DFT results

1. Ga₃Al₃N₅P (#25), -1.5% uniaxial strain along [010], other dimensions held: DFT (PBEsol) density of states within about 0.4 eV of the Fermi level 0.056 states/eV per atom, energy relative to the unstrained cell 2.495 meV/atom, uniaxial stress, positive in tension -4.414 GPa
2. 2H-PbI₂: rev-vdW-DF2 (remark: without LO-TO splitting) highest zone-center phonon frequency 110 cm-1; vs experiment: PbI2 (P-3m1): highest zone-centre phonon = 93.97 cm⁻¹ (film, Raman spectroscopy)
3. PbCoF4 (C2/m): DFT (r2SCAN) (remark: doubtful: two programs disagree under PBEsol) hole mass (harmonic mean over directions) 4.260 m_e
4. BaSr₂O₃ (#15): r²SCAN+D4 computed band gap 3.2 eV
5. Nb2V3Fe (R-3m), +1.6% biaxial strain in the (0001) plane: DFT (r2SCAN) volume 15 Å³/atom
6. IrSb (P63mc): PET-MAD-S 1.6 (machine-learned potential) volume 25 Å³/atom
7. Ca₂In₃MnS₈ (#166): DFT (PBEsol) volume 23 Å³/atom
8. Ta₅Al₃ (#140), on the lattice of Ta5Ga3: DFT (r2SCAN) computed band gap 0.0 eV
9. InGaPSb (P3m1): hybrid DFT (HSE06) computed band gap 0.6 eV
10. BeSb2 (P21/c), at 5 GPa: DFT (r2SCAN) volume 25 Å³/atom
11. YCuSi (#129): HSE12 computed band gap 0.0 eV
12. Fe₂Sn (#194): MACE-MPA-0 (machine-learned potential) volume 15 Å³/atom; vs experiment: volume = 13.45 Å³/atom (diffraction)
13. CaCoCuSi₂ (#119): SevenNet-0 (machine-learned potential) lowest optical phonon at the zone centre (negative if imaginary) 117.3 cm⁻¹
14. SrTiH₄ (#166): HISS bulk modulus 76 GPa
15. CrNi2S4 (P-1), on the lattice of CrV2S4: PBEsol+DMFT largest lasting moment of a d shell in the paramagnet 2.178 μB, largest instantaneous moment of a d shell 2.726 μB
16. RbInAsH (#186): DD-r²SCANH computed band gap 1.6 eV